[rev-vdW-DF2] Nb2WAlC2 (#186): density of states within about 0.4 eV of the Fermi level = 0.403 states/eV per atom
[PBEsol+D3(BJ)] wurtzite CdTe (P63mc), +3% biaxial strain in the (11-20) plane: energy relative to the unstrained cell = 11.67 meV/atom, mean in-plane stress, positive in tension = 1.932 GPa
[AM05] K2LuGaO4 (P2/m): mean electronic relative permittivity = 3.837, long-wavelength refractive index (mean over directions) = 1.959
[r2SCAN meta-GGA] C40 chromium disilicide (#180), -1% isotropic strain within the (0001) plane: volume = 11 Å³ per atom [experimental value: unstrained CrSi2 (P6422): volume = 12.02 Å³/atom (diffraction)]
[GGA-PBEsol] HfBC (#194): density of states within about 0.2 eV of the Fermi level = 0.374 states/eV per atom, shear modulus (Hill average) = 188.3 GPa, Young's modulus (Hill average) = 458.8 GPa, elastic constant C11 = 611.4 GPa, elastic constant C12 = 126.3 GPa, elastic constant C13 = 165.8 GPa
[GGA-PBEsol] Ti3NbCu2 (#123), lattice parameters set to Ti3NbPd2 values: mean distance to the nearest neighbour = 2.723 Å, mean distance from the Cu site to its 14 nearest neighbours = 2.901 Å
[MACE-MPA-0 (machine-learned potential)] RbLi2ScAs2 (P-3m1): formation energy = -0.8 eV per atom
[MACE-MPA-0 (machine-learned potential)] Zr4AgCu (#65): bulk modulus = 108 GPa
[LAK] TaMnIrAl (F-43m): hole mass (harmonic mean over directions) = 0.540 m_e
[r2SCAN meta-GGA] magnesium orthogermanate (Mg2GeO4) (#36), lattice parameters set to Mg2SiO4 values: static dielectric constant = 13
[RPA@r2SCAN] Sr3BeN2O (P4/mmm): formation energy = -1.5 eV per atom
[HSE06+D3(BJ)] ZrTaSnS6 (P3m1): volume = 20 Å³ per atom
[MACE-MPA-0 (machine-learned potential)] TlErTe2 (R-3m) (remark: not the ground state): volume = 35 Å³ per atom
[AM05] Hf2ZrIr6Pt3 (C2/m): density of states within about 0.4 eV of the Fermi level = 0.506 states/eV per atom
[DFT-LDA] Mg4Se3Te (#8), +1% axial strain in the [010] direction: theoretical smallest direct gap = 2.068 eV
[PET-MAD-S 1.6 (machine-learned potential)] PtRh3 (#221): lowest optical phonon at the zone centre (negative if imaginary) = 156.2 cm⁻¹
[GGA-PBEsol] HfCuAl (P-6m2): bulk modulus = 133 GPa
[HSEsol] KLiHgF6 (P312): lowest optical phonon at the zone centre (negative if imaginary) = -796.9 cm⁻¹
[DD-r2SCANH] SrCaHgP2 (#36): theoretical smallest direct gap = 1.319 eV
[PET-OMat-S (machine-learned potential)] KLaSe2 (#166), lattice parameters set to KSmSe2 values: lowest optical phonon at the zone centre (negative if imaginary) = 96.75 cm⁻¹
[r2SCAN0] GdOF (R-3m): volume = 14 Å³ per atom
[DFT-LDA] Pd2AuSn (#225): density of states within about 0.2 eV of the Fermi level = 0.427 states/eV per atom, mean Fermi velocity = 8.729 10⁵ m/s
[PET-OMat-S (machine-learned potential)] La2Ru4ZnSi3 (P-4m2): shear modulus (Hill average) = 43.41 GPa, Young's modulus (Hill average) = 118.0 GPa, elastic constant C11 = 196.9 GPa, elastic constant C12 = 102.2 GPa, elastic constant C13 = 116.3 GPa, elastic constant C33 = 188.7 GPa
[r2SCAN meta-GGA] K3H2Br (#164) (remark: without LO-TO splitting): highest zone-center phonon frequency = 715 cm⁻¹
[GGA-PBEsol] BiSbNb2O8 (P-1): bulk modulus = 74 GPa
[GGA-PBEsol] ZrNiGe (#186): elastic constant C33 = 233.0 GPa, elastic constant C44 = 105.8 GPa, Drude plasma energy (mean over directions) = 1.905 eV, Drude plasma energy (in the basal plane) = 2.084 eV, Drude plasma energy (along c) = 1.483 eV, resistivity times mean free path, ρλ (mean over directions) = 44.53 10⁻¹⁶ Ω m²
[GGA-PBEsol] LaFe2Ge (R-3m) (remark: doubtful: it relaxed to a cell whose proportions differ from the given one's by over 8%): volume = 18 Å³ per atom
[r2SCAN meta-GGA] hafnium germanate (HfGeO4) (#113): mean electron effective mass = 0.47 electron masses
[SevenNet-0+D3(BJ) (machine-learned potential)] wurtzite-derived Zn2PN3, -1% isotropic strain within the (010) plane: volume = 10 Å³ per atom
[HISS] Ba4SeTe3 (#65), lattice parameters set to Pb4SeTe3 values: theoretical band gap = 1.9 eV
[DFT-LDA] aluminum arsenide (AlAs): Poisson's ratio (Hill average) = 0.270, Vickers hardness (empirical estimate) = 6.220 GPa, longitudinal speed of sound in a polycrystal = 5.877 km/s, transverse speed of sound in a polycrystal = 3.301 km/s, elastic Debye temperature = 388.1 K [experimental value: Poisson's ratio = 0.26 (zincblende), microindentation hardness = 5 GPa (sphalerite, 50 g load), longitudinal speed of sound = 5.7 km/s (approximate, derived from GaAs/AlAs superlattice line frequencies with elastic model, along growth axis, Raman folded acoustic phonons), Debye temperature = 416 K (single crystal)]
[PET-OMat-S (machine-learned potential)] Cs2SrOsO6 (#225) (remark: without LO-TO splitting): highest zone-center phonon frequency = 777 cm⁻¹